| Crystal | Space group | System | Functional | Remark | Result | experimental value |
|---|---|---|---|---|---|---|
| LiCu3TiSe4 | P-43m | - | hybrid DFT (HSE06) | - | formation energy -0.88 eV atom⁻¹ | - |
| LaCuOS (lanthanum copper oxysulfide) | Cmme | - | DFT (LDA) | - | average volume per atom 17.1 Å³ per atom | LaCuOS (P4/nmm): volume = 17.00 Å³/atom (diffraction) |
| PbCdAs₂ | I4̄2d | - | PET-OMat-S+D3(BJ) (machine-learned potential) | metallic, and in good metals electrons carry most of the heat; the lattice part leaves out scattering by electrons, so may be too high | min. optical phonon freq. at Γ (imag. as negative) 18.75 1/cm; lattice thermal conductivity at room temperature, averaged over x, y and z 3.575 W/(m K); basal-plane (⊥ c) lattice thermal conductivity at room temperature 3.616 W/(m K); c-axis phonon thermal conductivity κph at room temperature 3.493 W/(m K); κl,avg (300 K, no isotope scattering) 3.603 W/(m K) | - |
| PtIr₅ | Cmmm | - | hybrid DFT (HSE06) | - | average volume per atom 14.2 Å³ per atom | - |
| AgYSe₂ | P2₁2₁2₁ | - | PET-OMat-S (machine-learned potential) | - | formation energy -1.23 eV atom⁻¹ | - |
| AuSeCl | P1̄ | - | r2SCAN+rVV10 | - | average volume per atom 26.2 Å³ per atom | - |
| Rh₃IrCr₄ | I4/mmm | - | PET-OMat-S (machine-learned potential) | - | average volume per atom 12.9 Å³ per atom | - |
| Zn₃Mg₃SSe₂Te₃ | Pm | - | MACE-MPA-0 (machine-learned potential) | - | average volume per atom 27.9 Å³ per atom | - |
| Zr3TaN | Pm-3m | - | DFT (LDA) | - | Hill-averaged Poisson ratio 0.283; polycrystalline P-wave velocity 5.709 km s⁻¹; polycrystalline shear wave velocity 3.140 km s⁻¹; elastic Debye temperature θD 402.9 K | - |
| antiperovskite Mg₃NAs | - | - | DFT (r2SCAN) | - | formation energy -0.89 eV atom⁻¹ | - |
| HfSiGe2O8 | Pmmm | - | DFT (PBEsol) | - | polycrystalline shear wave velocity 4.282 km s⁻¹; elastic Debye temperature θD 660.4 K | - |
| AlIn₄Sb₅ | I4̄m2 | - | LC-ωPBE | - | theoretical band gap 4.71 eV | - |
| CdAuCuGeS₃Te | P1 | at 4 GPa | hybrid DFT (HSE06) | without LO-TO splitting | maximum zone-center phonon frequency (no LO-TO splitting) 400 1/cm | - |
| In2Ga2AlAs5 | I-4m2 | - | DFT (PBEsol) | - | bulk modulus B0 64 GPa | - |
| HgMn₂SeTe₂ | Cm | - | hybrid DFT (HSE06) | not the ground state | maximum atom-resolved spin moment 4.621 μB | - |
| Al₃CuAg₂W₂ | P4mm | - | rMS-RPBEl | - | average volume per atom 15.2 Å³ per atom | - |